Simulation summary

Task: estimate the DFT (r2SCAN) result for Zr3SiO8 [Immm] (lattice fixed to that of Sn3SiO8).
Answer: hole mass (harmonic mean over directions) 1.666 m_e

Q: What does DFT (r2SCAN) give for SrFePbBi [I4/mmm]?
A: The net moment is 0.00 μB per atom.

Task: estimate the DFT (r2SCAN) result for TaV2CN2 [Amm2].
Answer: density of states within about 0.2 eV of the Fermi level 0.587 states/eV per atom

Task: estimate the PBE+U result for CsCrFe4O7 [Cmc2_1].
Answer: volume 13.2 Å³ per atom

Experiment gives TlCl (Pm-3m) a zone-centre TO phonon of 63.7 cm⁻¹ (single crystal, 298 K).
Task: estimate the MS2 result for TlCl [Pm-3m] (remark: without LO-TO splitting).
Answer: top optical phonon 51 cm⁻¹

Task: estimate the DFT-PBEsol result for HfNbTi2O8 [Cmm2] (-2% uniaxial strain along [100]).
Answer: net moment 0.07 μB per atom

Task: estimate the PBE+D3(BJ) result for InB3N4 [Pmm2].
Answer: volume 11.4 Å³ per atom

Q: What does LAK give for PdNi3Ge2Si2 [Pm] (P = 7.5 GPa)?
A: The theoretical band gap is 0.00 eV.

Task: estimate the DFT-PBEsol result for LiSbS2 [I4_1/amd].
Answer: density 4.078 g/cm³, mean distance to the nearest neighbour 2.689 Å, lattice constant a 5.377 Å, lattice constant c 10.86 Å and shortest distance from Li to another atom 2.689 Å

In the lab, CeO2 (Fm-3m) shows a highest zone-centre phonon of 464 cm⁻¹ (cubic fluorite, ceramic, 300 K, Raman scattering).
Q: What does PET-OMat-S (machine-learned potential) give for ceria (CeO2) (remark: without LO-TO splitting)?
A: The top optical phonon is 416 cm⁻¹.

Task: estimate the revTPSS result for Sc3TaO7 [C222_1] (ε_biax = +2% in the (001) plane).
Answer: theoretical smallest direct gap 3.520 eV

Task: estimate the DFT-PBEsol result for YB6 [Pm-3m].
Answer: volume 9.7 Å³ per atom